Computed values

Crystal; Space group; System; Method; Result; experiment
monoclinic S4O7Cl6; C2, #5; -; r2SCAN+D4; energy of formation -0.7 eV per atom; -
orthorhombic CaBiO2I; Cmcm, #63; -; HSE06; calculated band gap 3.8 eV; -
orthorhombic Lu2TeO6; P2_12_12_1, #19; -; the Bethe-Salpeter equation (on r2SCAN's bands); "binding energy of the lowest singlet exciton by the Bethe-Salpeter equation 0.738 eV; height of the first bright exciton above the lowest singlet 541 meV; separation of the lowest singlet from the first that isn't dark 0.000 meV; total oscillator strength of the first bright exciton 0.36 per nm³; best-polarised oscillator strength of the first bright exciton 1.1 per nm³; height of the lowest singlet exciton above the lowest triplet 224.7 meV"; -
hexagonal CoAuO2; P6_3/mmc, #194; -; r2SCAN+U; "shear modulus 77 GPa; Young's modulus 206 GPa"; -
monoclinic La2ScMoO6; P2_1/c, #14; -; r2SCAN; "largest atomic moment 1.58 μB; lead of parallel spins over the best other order -14.7 meV per magnetic atom"; -
orthorhombic FeNbO3; Pnma, #62; -; r2SCAN+U; "largest atomic moment 3.38 μB; magnetisation 0.63 T; size of the spin polarisation at Fermi level 100 %; lead of parallel spins over the best other order 52 meV per magnetic atom"; -
Na3FeO2; Ibam; -; r2SCAN; energy of formation -1.2 eV per atom; -
monoclinic Zr5C4O; C2/m, #12; -; r2SCAN; net moment 0.0 μB per atom; -
tetragonal SrMn2SiP; P4/mmm, #123; -; PBE; volume 17 Å³ per atom; -
monoclinic RbMn3CrO8; P2/m, #10; -; r2SCAN+rVV10; "density 3.77 g/cm³; energy above competing phases 49 meV/atom; cohesive energy 5.08 eV/atom"; -
monoclinic HBO2; Cc, #9; -; r2SCAN; volume 7 Å³ per atom; HBO2 (P21/c): volume = 8.79 Å³/atom (183 K, diffraction)
monoclinic LiBePO4; Pc, #7; -; HSE06; calculated band gap 8.3 eV; -
triclinic Sr2MnCrO6; P-1, #2; -; r2SCAN; "density 5.41 g/cm³; energy above competing phases 35 meV/atom; cohesive energy 5.37 eV/atom"; -
orthorhombic Ca3SnH2; Cmcm, #63; -; r2SCAN; energy above competing phases -30 meV/atom; -
monoclinic Cs2NiSe4; C2/m, #12; -; DD-r2SCANH with spin-orbit coupling; excess of the least direct gap over the band gap by DD-r2SCANH 0.13 eV; -
orthorhombic Tl7Mn2F11; Pmm2, #25; -; r2SCAN+U; energy of formation -2.2 eV per atom; -
kieserite-type NiSeO4·H2O; -; -; r2SCAN+U+rVV10; net moment 0.0 μB per atom; -
rhombohedral CaLu2Ag2S5; R3m, #160; -; r2SCAN; "density 5.63 g/cm³; energy above competing phases 22 meV/atom; cohesive energy 4.80 eV/atom"; -
TaNi2Zn; Fm-3m; -; r2SCAN; energy of formation -0.3 eV per atom; -
trigonal Sc2FeIr3; P-3m1, #164; -; PBE; energy of formation -0.6 eV per atom; -
tetragonal RbClF4; P4/mmm, #123; -; r2SCAN+rVV10; volume 20 Å³ per atom; -
monoclinic LiCdI3; Pm, #6; -; r2SCAN+rVV10; energy of formation -0.9 eV per atom; -
orthorhombic Lu2Mn3Fe; Ama2, #40; -; r2SCAN; energy of formation 0.0 eV per atom; -
trigonal KAl(SO4)2; P-3, #147; -; r2SCAN; net moment 0.0 μB per atom; -
corundum-type Mg4Ta2O9; -; -; r2SCAN; "density 6.20 g/cm³; cohesive energy 6.32 eV/atom"; -
layered Li2MnO3; C2/m; -; r2SCAN+U+rVV10; net moment 0.0 μB per atom; -
orthorhombic HgCl; Pna2_1, #33; -; r2SCAN+rVV10; volume 26 Å³ per atom; HgCl (I4/mmm): volume = 27.35 Å³/atom (diffraction)
rhombohedral Na2GeTeO6; R-3, #148; -; r2SCAN; energy of formation -1.6 eV per atom; -
hexagonal Pb3TaS2; P-6m2, #187; -; r2SCAN+rVV10; calculated band gap 0.0 eV; -
MnSO4; C2221; -; r2SCAN+U; volume 13 Å³ per atom; MnSO4 (Cmcm): volume = 12.09 Å³/atom (diffraction)
TaNbCN; R3m; no spin; r2SCAN; volume 11 Å³ per atom; -
cubic GdPd6Tl; Fm-3m, #225; -; r2SCAN; energy of formation -0.5 eV per atom; -